Computed values

orthorhombic CoTiNiAl [Pmmm]
functional: PBE
remark: doubtful: it includes the strain energy of another functional's geometry
ΔEf: -0.50 eV atom⁻¹

monoclinic VTi₂ZrN₄ [P2/m], -1% biaxial strain in the (010) plane
functional: PET-OMat-S (machine-learned potential)
strain energy per atom: 3.180 meV/atom
mean in-plane stress σ∥ (positive = tensile): -5.068 GPa

rock-salt germanium carbide
functional: AM05
theoretical VBM–CBM gap: 0.00 eV

MoSe₂ (molybdenum diselenide), sheet, -0.5% biaxial strain in its plane
functional: GFN1-xTB (tight binding)
strain energy per atom: 0.480 meV/atom
mean normal membrane stress (tension positive): -0.478 N/m

orthorhombic Ba₂ZrTiO₆ [Pmm2], +2% biaxial strain in the (001) plane
functional: PBE
maximum first-shell Ti–neighbour separation r_max: 2.117 Å
lattice strain perpendicular to the (001) planes: -1.459 %

face-centered cubic nickel
functional: PBEsol
mass density: 9.396 g/cm³
average nearest-neighbor distance ⟨dNN⟩: 2.448 Å
lattice parameter a: 3.462 Å
shortest Ni nearest-neighbor distance: 2.448 Å
experimental value: density = 8.9 g/cm³ (cubic, 293 K), a = 3.524 Å (cubic)

orthorhombic Cs₂Ag₈Te₃Se₃ [Pmm2]
functional: MACE-MPA-0 (machine-learned potential)
ΔEf: -0.35 eV atom⁻¹

monoclinic Pd₄AuAgSn₄ [Pm]
functional: r2SCAN
lattice parameter a: 5.641 Å
b: 4.498 Å
length of lattice vector c: 7.703 Å
mass density: 10.24 g/cm³
average nearest-neighbor distance ⟨dNN⟩: 2.707 Å
interaxial angle β in the conventional cell: 90.51 deg

tetragonal SrCaCu₂O₄ [I4/mmm], -1% biaxial strain in the (001) plane
functional: PBE
remark: doubtful
lattice strain perpendicular to the (001) planes: 0.434 %

trigonal PbSi₅C₃Ge₃ [P3m1], +0.75% uniaxial strain along [1-100]
functional: PBEsol
atomic volume: 16.9 Å^3/atom

monoclinic TiSnTe₄ [P2/m], +2% uniaxial strain along [010]
functional: PBE
theoretical VBM–CBM gap: 0.00 eV

monoclinic V₂TaNbO₈ [C2/m]
functional: PBEsol
remark: doubtful: it includes the strain energy of another functional's geometry
ΔEf: -2.56 eV atom⁻¹

cubic NbMo [Pm3̄m]
functional: MS2
remark: without LO-TO splitting
top zone-centre optical mode: 259 cm^-1

beta-lithium phosphate [Pmn2₁], +1.5% biaxial strain in the (100) plane
functional: PBE
lattice parameter a: 6.085 Å
b: 5.354 Å
length of lattice vector c: 4.971 Å
mass density: 2.374 g/cm³
average nearest-neighbor distance ⟨dNN⟩: 1.710 Å
shortest P–neighbor distance in the first coordination shell: 1.560 Å
experimental value: Li3PO4 (Pmn21): a = 6.115, b = 5.234, c = 4.845 Å (on the paper's own axes); unstrained Li3PO4 (lithiophosphate, Pmn21): density = 2.479 g/cm³ (X-ray density from cell)

orthorhombic AuBiH₄ [Cmmm]
functional: PBE+D3(BJ)
ΔEf: 0.46 eV atom⁻¹

CdCl₂ (cadmium chloride), sheet, +1% uniaxial strain in its plane, at right angles to a shortest lattice vector
functional: PBEsol
electron affinity (EA): 3.92 eV

tetragonal CuIn₄ [I4/mmm]
functional: PBE
atomic volume: 23.6 Å^3/atom

cubic Fe₃Ge [Pm3̄m]
functional: r2SCAN
net spin moment: 1.96 μ_B/atom
experimental value: saturation moment per atom = 1.65 μB (cubic L1_2 (ε1), 0 K)

monoclinic YAlTaNbO₈ [P2]
functional: mBJ
harmonic mean of the directional hole effective masses: 2.333 mₑ

rutile (titanium dioxide)
functional: PBEsol
atomic volume: 10.3 Å^3/atom
experimental value: volume = 10.41 Å³/atom (diffraction)

SnSiO4 [R-3m]
functional: r2SCAN
lattice parameter a: 5.741 Å
length of lattice vector c: 28.09 Å
mass density: 2.619 g/cm³
average nearest-neighbor distance ⟨dNN⟩: 1.682 Å

hexagonal NbC (niobium monocarbide) [P6̄m2]
functional: PBE
ΔEf: -0.20 eV atom⁻¹
experimental value: NbC (Fm-3m): formation enthalpy = -138.9 kJ/mol (298 K)

trigonal AlBN₂ [P3m1]
functional: SCAN
electron effective mass: 0.49 mₑ

cubic CdAg₂Ge [Fm3̄m]
functional: PBE
directionally averaged resistivity–mean free path product: 11.35 10⁻¹⁶ Ω m²

Ba2CaHf3O9 [P-3m1]
functional: SCAN
theoretical VBM–CBM gap: 4.11 eV

cubic SiGa [F4̄3m]
functional: PET-OMAD-S (machine-learned potential)
energy difference ΔE with respect to the I4̄m2 phase: 134.0 meV/atom

trigonal selenium [P3₂21], at 6 GPa
functional: RPBE+D3
atomic volume: 22.0 Å^3/atom
experimental value: Se (P3221) at ambient pressure: volume = 27.10 Å³/atom (diffraction)

hexagonal InS (indium monosulfide) [P6̄m2]
functional: HSE06@PBE
theoretical smallest valence-to-conduction band gap at the same k-point: 1.457 eV
experimental value: InS (orthorhombic, Pnnm): smallest direct gap = 2.58 eV (single crystal, 10 K, optical absorption)

monoclinic In₃GaAl₂N₆ [Cm]
functional: PBE
atomic volume: 13.4 Å^3/atom

tetragonal BeTeO₄ [I4̄]
functional: r2SCAN
c33: 48.36 GPa
c44: 19.25 GPa
νH: 0.187
vL (polycrystal): 3.627 km s⁻¹
aggregate shear-wave velocity VS: 2.251 km s⁻¹
Debye temperature from elastic wave velocities: 300.8 K

cubic Mg₃CdF₈ [Pm3̄m]
functional: PBE
atomic volume: 11.3 Å^3/atom

tetragonal PbTi₂SnO₆ [P4/mmm], at 3 GPa
functional: PBE
harmonic mean of the directional hole effective masses: 0.402 mₑ